DFT results

[r²SCAN+rVV10] orthorhombic HgZnAsI [#33]: bulk modulus B0 = 22 GPa
[Boltzmann equation in r²SCAN+U] rhombohedral MnAl2GeO6 [#146], temperature: 300 (remark: without scattering by spins): average lattice thermal conductivity at 300 K from the Boltzmann transport equation with r2SCAN+U = 11.99 W/m·K, lattice thermal conductivity κl along the lowest-conductivity direction, calculated with r²SCAN+U at 300 K = 10.7 W/m·K, κL,max/κL,min at 300 K from the r²SCAN+U phonon BTE = 1.17
[DFT (r2SCAN)] Na2Al4O7 [P-1]: bulk modulus B0 = 133 GPa
[DFT (r2SCAN)] ilmenite-type LiTaO3: volume = 11.2 Å^3/atom [observed: LiTaO3 (R3c): volume 10.57 Å³/atom (293 K, diffraction)]
[DFT (r2SCAN)] hexagonal Pd-Tl compound PdTl [#194]: bulk modulus B0 = 86 GPa
[DFT (r2SCAN)] monoclinic bismuth nickel oxide (Bi4Ni2O9) [#14]: bulk modulus B0 = 116 GPa
[hybrid DFT (HSE06)] rhombohedral molybdenum oxide (MoO3) [#160]: theoretical Eg^dir = 4.50 eV [observed: MoO3 (orthorhombic alpha-MoO3, Pnma): smallest direct gap 3.2 eV (nanostructure, diffuse reflectance spectroscopy)]
[r²SCAN+U] orthorhombic potassium cobalt oxide (K2CoO3) [#63]: bulk modulus B0 = 42 GPa